First-principles data

compound & symmetry & system & theory & result & measured \\
\hline
orthorhombic SrPbO$_3$ & Pnma, orthorhombic & - & r2SCAN meta-GGA & formation energy per atom -1.93 eV/atom & formation enthalpy = -949.4 kJ/mol (powder, 298.15 K, isoperibol solution calorimetry in 6M HCl) \\
V$_3$MnFe$_2$C & Fd$\bar{3}$m, cubic & double counting: fixed, bands: pbesol, kelvin: 600 & PBEsol+DMFT at 600 K with a fixed double counting, paramagnetic & E$_g$ (DMFT, paramagnetic) 0.0 eV; DMFT mass renormalization 1.37; DMFT electronic specific heat coefficient per formula unit 17.2 mJ/(mol K²); largest long-lived local moment along one axis in paramagnetic DMFT 0.41 Bohr magnetons; largest single-axis instantaneous local moment from dynamical mean-field theory 2.01 Bohr magnetons & - \\
AcAgS$_2$ & R$\bar{3}$m, rhombohedral & - & r2SCAN+rVV10 & formation energy per atom -1.49 eV/atom & - \\
V$_2$NiSb$_2$ & P$\bar{6}$m2, hexagonal & - & r2SCAN meta-GGA & energy gain of the most stable altermagnetic configuration over the lowest non-altermagnetic one -41.6 meV per magnetic atom & - \\